Calculated properties

crystal & symmetry & case & theory & remark & result & experimental value \\
\hline
CoPdSi$_2$ & No. 4 & - & DFT-PBE & - & V/N 13 Å3/atom & - \\
CoNiSn$_4$ & No. 129 & - & DFT (r2SCAN) & doubtful: it includes the strain energy of another functional's geometry & ΔH$_f$ -0.1 eV per atom & - \\
hexagonal disilver oxide & - & with the lattice vectors of Ag$_2$F & PW91 & - & D(E) averaged from about 0.2 eV below to about 0.2 eV above E$_F$ 0.845 states/eV per atom; average v$_F$ 2.478 10⁵ m/s & - \\
NaLi$_7$O$_4$ & No. 8 & (010)-plane biaxial strain: +0.5% & SevenNet-l3i5+D3(BJ) (machine-learned potential) & - & V/N 9 Å3/atom & - \\
SnSiC$_2$ & No. 156 & - & DFT-PBE & - & orientationally averaged effective hole mass (harmonic average) 0.458 m₀ & - \\
HgZrTa$_2$O$_8$ & No. 8 & - & HSE06@PBE & - & theoretical band gap 3.3 eV & - \\
MoRh$_9$ & No. 187 & - & GFN1-xTB (tight binding) & - & V/N 15 Å3/atom & - \\
Pb$_2$SSe & No. 129 & (001)-plane biaxial strain: -0.75% & hybrid DFT (HSE06) & - & theoretical band gap 0.8 eV & unstrained PbS0.5Se0.5 (alloy, Fm-3m): band gap 0.33 eV (300 K) \\
Sr$_2$TiNbO$_6$ & No. 123 & - & BLYP & - & D(E) averaged from about 0.2 eV below to about 0.2 eV above E$_F$ 0.236 states/eV per atom & - \\
LaPd$_2$Si$_3$ & No. 191 & with the lattice vectors of LaPd$_2$Ga$_3$ & PET-OMat-S (machine-learned potential) & - & lowest zone-center optical phonon frequency (negative if imaginary) 30.37 cm⁻¹ & - \\
B2 ZnCu & - & - & LAK & - & V/N 13 Å3/atom & volume 12.77 Å³/atom (diffraction) \\
Ca$_2$SbF & No. 123 & - & RPBE & - & CBM effective mass 0.13 m₀ & - \\